Calculated properties

Compound & Space group & Method & Unit-cell parameter a [Å] & measured \\
\hline
B2 HfCo & Pm-3m, #221 & PBE0 & 3.207 & a = 3.164 Å (diffraction) \\